MgZn in P-6m2, +1.5% biaxial strain in the (0001) plane by PET-MAD-S 1.6 (machine-learned potential) (remark: without LO-TO splitting) → maximum zone-center phonon frequency (no LO-TO splitting) 257 cm^-1
monoclinic AlNO4 in P21, #4 by GGA-PBEsol (remark: without LO-TO splitting) → maximum zone-center phonon frequency (no LO-TO splitting) 1065 cm^-1
orthorhombic TiWO4 in Cmmm, #65, at 2 GPa by r²SCAN → atomic volume 10.7 Å^3/atom
cubic AlB3As4 in P-43m, #215, -4.5% biaxial strain in the (001) plane, other dimensions held by GGA-PBEsol → electron band mass 0.30 m_0
GaInSe2, 2D slab by DFT-LDA → softest optical mode frequency at q = 0 (negative if unstable) 44.93 cm^-1
orthorhombic Sn4ZnCdO10 in Amm2, #38, +2% biaxial strain in the (010) plane by DFT-LDA → energy difference ΔE with respect to the unstrained lattice 7.837 meV atom⁻¹, ⟨σ_∥⟩ (tension positive) 4.654 GPa
monoclinic NbTaO5 in P21/m, #11 by GGA-PBE → atomic volume 14.1 Å^3/atom
tetragonal HgCdBr4 in P-4m2, #115, +0.75% biaxial strain in the (001) plane by PBE+D3(BJ) → atomic volume 33.2 Å^3/atom
orthorhombic RhFeLiO4 in Imma, #74 by PBE+U → net magnetization 0.57 μB per atom
orthorhombic Mg5S3SeTe in Imm2, #44 by GGA-PBE → electron band mass 0.25 m_0
orthorhombic Cu3Co in Pmmm, #47 by EAM (force field) (remark: without LO-TO splitting) → maximum zone-center phonon frequency (no LO-TO splitting) 290 cm^-1
cubic Re3Si in Pm-3n, #223 by BLYP → enthalpy of formation 0.39 eV per atom; vs expt.: Re3Si (phase not stated): formation enthalpy -51.7 kJ/mol (298 K)
SnGeSb4S8, 2D slab by GGA-PBEsol (remark: doubtful) → CBM depth below vacuum 6.20 eV
β-GaSe by PET-OMAD-S+D3(BJ) (machine-learned potential) (remark: without LO-TO splitting) → maximum zone-center phonon frequency (no LO-TO splitting) 308 cm^-1; vs expt.: highest zone-centre phonon 306.4 cm⁻¹ (hexagonal layered (beta), single crystal, Raman scattering)
In2GaAlN4 in Pmm2 by optB88-vdW (remark: doubtful: it includes the strain energy of another functional's geometry) → enthalpy of formation -0.33 eV per atom
β-NaFeO2-type ZnGeN2, +2.4% biaxial strain in the (010) plane, other dimensions held by HSE06@PBE → calculated E_g^dir 2.609 eV; vs expt.: unstrained ZnGeN2 (Pna21): band gap 3.2 eV (powder, diffuse reflectance at room temperature)